Simulation summary

Co3Ag3Sb2 (P4mm, tetragonal) | PET-OMat-S (machine-learned potential) | GH 23.06 GPa | modulus of elasticity (Hill average) 62.67 GPa | elastic constant C11 109.9 GPa | elastic constant C12 66.27 GPa | elastic constant C13 56.54 GPa | elastic constant C33 92.69 GPa
TiO2(B) (C2/m) | rigid-ion Morse (force field) (remark: doubtful: it relaxed to a cell whose proportions differ from the given one's by over 8%) | GH 49.22 GPa | modulus of elasticity (Hill average) 129.9 GPa; vs experimental value: TiO2 (phase not stated): shear modulus 111.5 GPa (ceramic, pore-free), Young's modulus 283 GPa (298 K, isotropic average from single-crystal elastic constants)
Ta2S5 (I4/mmm, tetragonal) | PET-OMAD-S (machine-learned potential) | GH 21.98 GPa | modulus of elasticity (Hill average) 59.00 GPa | elastic constant C11 125.5 GPa | elastic constant C12 81.24 GPa | elastic constant C13 45.71 GPa | elastic constant C33 53.50 GPa
Al2AsSb (P-4m2) | PET-MAD-S 1.6+D3(BJ) (machine-learned potential) | GH 33.44 GPa | modulus of elasticity (Hill average) 84.55 GPa | elastic constant C11 110.0 GPa | elastic constant C12 23.94 GPa | elastic constant C13 44.84 GPa | elastic constant C33 90.61 GPa
MgZnSe2 (P4/mmm, tetragonal) | SevenNet-0 (machine-learned potential) | GH 31.87 GPa | modulus of elasticity (Hill average) 82.59 GPa | elastic constant C11 111.5 GPa | elastic constant C12 39.41 GPa | elastic constant C13 50.43 GPa | elastic constant C33 102.6 GPa
rock-salt InN | GFN1-xTB (tight binding) | GH 71.65 GPa | modulus of elasticity (Hill average) 179.8 GPa | elastic constant C11 284.6 GPa | elastic constant C12 41.29 GPa | elastic constant C44 49.52 GPa | Poisson's ratio (Hill) 0.255
RbF (F-43m) | GGA-PBE | GH 2.86 GPa | modulus of elasticity (Hill average) 8.15 GPa | energy relative to the rock-salt phase 73.35 meV per atom | Poisson's ratio (Hill) 0.423; vs experimental value: RbF (Fm-3m): shear modulus 12.7 GPa (single crystal, Voigt-Reuss-Hill average of single-crystal constants); RbF (NaCl structure, Fm-3m): Young's modulus 33.35 GPa (polycrystal, 298 K, Voigt-Reuss-Hill average of single-crystal constants, from single-crystal elastic constants); RbF (rock salt, Fm-3m): Poisson's ratio 0.303 (single crystal, 300 K, Hill average from single-crystal constants, ultrasonic pulse)
Sc4InN5 (R-3m, rhombohedral) | SevenNet-0 (machine-learned potential) | GH 90.07 GPa | modulus of elasticity (Hill average) 230.7 GPa | elastic constant C11 312.9 GPa | elastic constant C12 120.8 GPa | elastic constant C13 102.9 GPa | elastic constant C33 300.7 GPa
Ag2CuIn (P3m1, trigonal) | PET-MAD-S 1.6 (machine-learned potential) | GH 25.43 GPa | modulus of elasticity (Hill average) 68.87 GPa | elastic constant C11 98.84 GPa | elastic constant C12 65.89 GPa | elastic constant C13 62.60 GPa | elastic constant C33 132.0 GPa
ScYO3 (R-3, rhombohedral), on the lattice of ScInO3 | SevenNet-0 (machine-learned potential) | GH 61.55 GPa | modulus of elasticity (Hill average) 166.8 GPa | elastic constant C11 296.7 GPa | elastic constant C12 181.2 GPa | elastic constant C13 142.2 GPa | elastic constant C33 231.5 GPa
K2PtH6 (Fm-3m, cubic) | MACE-MPA-0 (machine-learned potential) | GH 9.28 GPa | modulus of elasticity (Hill average) 24.50 GPa | elastic constant C11 36.94 GPa | elastic constant C12 15.46 GPa | elastic constant C44 8.42 GPa | Poisson's ratio (Hill) 0.320
BaTaS3 (P6_3/mmc, hexagonal) | PET-OMAD-S (machine-learned potential) | GH 15.50 GPa | modulus of elasticity (Hill average) 42.28 GPa | elastic constant C11 83.87 GPa | elastic constant C12 32.30 GPa | elastic constant C13 26.65 GPa | elastic constant C33 135.1 GPa
C5Ge2Si5 (Pmm2) | PET-MAD-S 1.6 (machine-learned potential) | GH 91.07 GPa | modulus of elasticity (Hill average) 230.8 GPa | Poisson's ratio (Hill) 0.267 | Vickers hardness HV from an empirical formula 13.75 GPa | speed of sound (longitudinal, polycrystalline) 8.558 km/s | polycrystalline transverse sound velocity 4.823 km/s
beta-Ti | EAM (force field) (remark: doubtful: the cell is unstable against strain in DFT) | GH 30.45 GPa | modulus of elasticity (Hill average) 83.81 GPa | elastic constant C11 120.1 GPa | elastic constant C12 109.2 GPa | elastic constant C44 77.30 GPa; vs experimental value: shear modulus 15.3 GPa (β (bcc), 1273 K, average computed from measured single-crystal constants); Ti (hcp, P63/mmc): Young's modulus 120 GPa
Cd4AlVO8 (P2/m, monoclinic) | SevenNet-l3i5 (machine-learned potential) | GH 41.06 GPa | modulus of elasticity (Hill average) 111.6 GPa
Ga6AlN2As5 (Cm) | PET-OMAD-S (machine-learned potential) | GH 46.56 GPa | modulus of elasticity (Hill average) 117.0 GPa | Poisson's ratio (Hill) 0.256 | speed of sound (longitudinal, polycrystalline) 5.146 km/s | polycrystalline transverse sound velocity 2.947 km/s | Debye characteristic temperature from elastic data 366.8 K
wurtzite AlN (P63mc) | LDA | GH 124.9 GPa | modulus of elasticity (Hill average) 312.1 GPa | elastic constant C11 391.8 GPa | elastic constant C12 139.9 GPa | elastic constant C13 107.5 GPa; vs experimental value: shear modulus 131 GPa (ceramic, average over several tests, plate impact tests), Young's modulus 300 GPa (wurtzite, ceramic), C11 419 GPa (wurtzite, ultrasonics), C12 140 GPa (hexagonal, single crystal, extracted by fitting measured SAW data, surface acoustic wave velocities), C13 99 GPa
In3Al2NP4 (R3m) | PET-OMat-S (machine-learned potential) | GH 37.52 GPa | modulus of elasticity (Hill average) 96.35 GPa | elastic constant C11 129.0 GPa | elastic constant C12 47.35 GPa | elastic constant C13 41.59 GPa | elastic constant C33 150.7 GPa
IrPd2NiSi2 (P3m1, trigonal) | PET-OMat-S (machine-learned potential) | GH 43.90 GPa | modulus of elasticity (Hill average) 120.0 GPa | elastic constant C11 275.5 GPa | elastic constant C12 171.1 GPa | elastic constant C13 139.6 GPa | elastic constant C33 126.5 GPa
TiSiN2O (Cm, monoclinic) | SevenNet-0 (machine-learned potential) | GH 58.37 GPa | modulus of elasticity (Hill average) 151.0 GPa | Poisson's ratio (Hill) 0.293 | speed of sound (longitudinal, polycrystalline) 8.196 km/s | polycrystalline transverse sound velocity 4.434 km/s | Debye characteristic temperature from elastic data 619.9 K
Hf2SnSiO8 (Pmmm, orthorhombic) | SevenNet-0 (machine-learned potential) | GH 93.41 GPa | modulus of elasticity (Hill average) 245.9 GPa | Poisson's ratio (Hill) 0.317 | speed of sound (longitudinal, polycrystalline) 6.776 km/s | polycrystalline transverse sound velocity 3.511 km/s | Debye characteristic temperature from elastic data 517.8 K
Mg3Pb3S4Se2 (Cm, monoclinic) | SevenNet-l3i5 (machine-learned potential) | GH 24.31 GPa | modulus of elasticity (Hill average) 62.37 GPa | Poisson's ratio (Hill) 0.283 | speed of sound (longitudinal, polycrystalline) 3.743 km/s | polycrystalline transverse sound velocity 2.059 km/s | Debye characteristic temperature from elastic data 238.0 K
KBaI3 (R-3, rhombohedral) | PET-OMat-S+D3(BJ) (machine-learned potential) | GH 2.32 GPa | modulus of elasticity (Hill average) 6.52 GPa | total-energy difference E − E_P4/mbm -75.96 meV per atom | Poisson's ratio (Hill) 0.404 | speed of sound (longitudinal, polycrystalline) 1.987 km/s | polycrystalline transverse sound velocity 0.797 km/s
Cd4S2SeTe (Cmmm, orthorhombic) | PET-OMAD-S (machine-learned potential) | GH 29.65 GPa | modulus of elasticity (Hill average) 77.54 GPa
R8 Ge (R-3, rhombohedral) | MACE-MPA-0 (machine-learned potential) | GH 31.34 GPa | modulus of elasticity (Hill average) 81.13 GPa | total-energy difference E − E_P63/mmc 132.9 meV per atom | Poisson's ratio (Hill) 0.294 | Vickers hardness HV from an empirical formula 4.732 GPa | speed of sound (longitudinal, polycrystalline) 4.389 km/s; vs experimental value: Ge (Fd-3m): shear modulus 55.3 GPa, Young's modulus 130.3 GPa (298 K, quasi-isotropic), Poisson's ratio 0.207 (isotropic average of measured elastic constants), longitudinal speed of sound 5.41 km/s; Ge (diamond, Fd-3m): Vickers hardness 7.65 GPa
CdZn3S4 (P3m1, trigonal) | GGA-PBEsol | GH 27.68 GPa | modulus of elasticity (Hill average) 73.66 GPa | elastic constant C11 108.4 GPa | elastic constant C12 54.52 GPa | elastic constant C13 46.86 GPa
Cu2TeSe (P-6m2) | MACE-MPA-0 (machine-learned potential) (remark: doubtful: it relaxed to a cell whose proportions differ from the given one's by over 8%) | GH 3.85 GPa | modulus of elasticity (Hill average) 11.36 GPa | elastic constant C11 89.12 GPa | elastic constant C12 71.56 GPa | elastic constant C13 65.35 GPa | elastic constant C33 89.90 GPa
zinc-blende GaAs | PBE+D3(BJ) | GH 42.37 GPa | modulus of elasticity (Hill average) 105.1 GPa | elastic constant C11 106.3 GPa | elastic constant C12 48.01 GPa | elastic constant C44 54.43 GPa; vs experimental value: shear modulus 46.6 GPa, Young's modulus 116 GPa, C11 118.8 GPa (zinc blende), C12 53.84 GPa (single crystal, 298 K), C44 59.4 GPa (zinc blende)
Hg2SSe (R-3m, rhombohedral) | PET-OMat-S (machine-learned potential) | GH 20.72 GPa | modulus of elasticity (Hill average) 55.68 GPa | elastic constant C11 86.29 GPa | elastic constant C12 46.80 GPa | elastic constant C13 45.11 GPa | elastic constant C33 86.93 GPa
Zn3SSeTe (P3m1, trigonal) | PET-MAD-S 1.6 (machine-learned potential) | GH 29.41 GPa | modulus of elasticity (Hill average) 75.64 GPa | elastic constant C11 103.5 GPa | elastic constant C12 38.15 GPa | elastic constant C13 33.17 GPa | elastic constant C33 114.0 GPa
Ba2InTaO6 (P4/mmm, tetragonal) | GGA-PBEsol | GH 86.13 GPa | modulus of elasticity (Hill average) 217.2 GPa | elastic constant C11 311.8 GPa | elastic constant C12 93.46 GPa | elastic constant C13 82.38 GPa
fcc Pd | EAM (force field) | GH 49.39 GPa | modulus of elasticity (Hill average) 136.6 GPa | elastic constant C11 232.8 GPa | elastic constant C12 175.7 GPa | elastic constant C44 71.31 GPa | Poisson's ratio (Hill) 0.383; vs experimental value: shear modulus 43 GPa (polycrystal, 298 K, coarse-grained, ultrasonic), Young's modulus 112 GPa, C11 224 GPa (single crystal, 298 K), C12 177.1 GPa (single crystal, 293 K, ultrasonic), C44 71.6 GPa (single crystal, 298 K), Poisson's ratio 0.39 (fcc, 298 K, annealed)